How well do first-principles methods describe ThCo5 (P6/mmm)?

Net moment
- calculated, DFT (PBE): 1.04 μB/atom
- calculated, optB86b-vdW: 0.977 μB/atom
- calculated, r2SCAN meta-GGA: 1.135 μB/atom
- calculated, DFT (PBEsol): 1.013 μB/atom
- expt.: 0.783 μB (saturation moment per atom, 0 K)

Formation energy
- calculated, PET-OMat-S (machine-learned potential): -0.132 eV/atom
- calculated, DFT (PBE): -0.138 eV/atom
- calculated, DFT (PBEsol): -0.131 eV/atom
- calculated, r2SCAN meta-GGA: -0.035 eV/atom
- expt.: -102 kJ/mol, or -0.1762 eV/atom (formation enthalpy, high-temperature direct synthesis calorimetry)

Lattice constant c
- calculated, DFT (PBEsol): 3.965 Å
- expt.: 3.97 Å (CaZn5 type, X-ray diffraction)
- expt.: 4.002 Å (diffraction)

Volume
- calculated, DFT (PBE): 14.17 Å³/atom
- calculated, PET-OMat-S (machine-learned potential): 13.97 Å³/atom
- calculated, r2SCAN meta-GGA: 14.13 Å³/atom
- calculated, DFT (PBEsol): 13.52 Å³/atom
- expt.: 14.43 Å³/atom (diffraction)

Lattice constant a
- calculated, DFT (PBEsol): 4.86 Å
- expt.: 5.01 Å (CaZn5 type, X-ray diffraction)
- expt.: 4.999 Å (diffraction)
- expt.: 5.005 Å (CaZn5 type)
- expt.: 4.99 Å (CaCu5 type)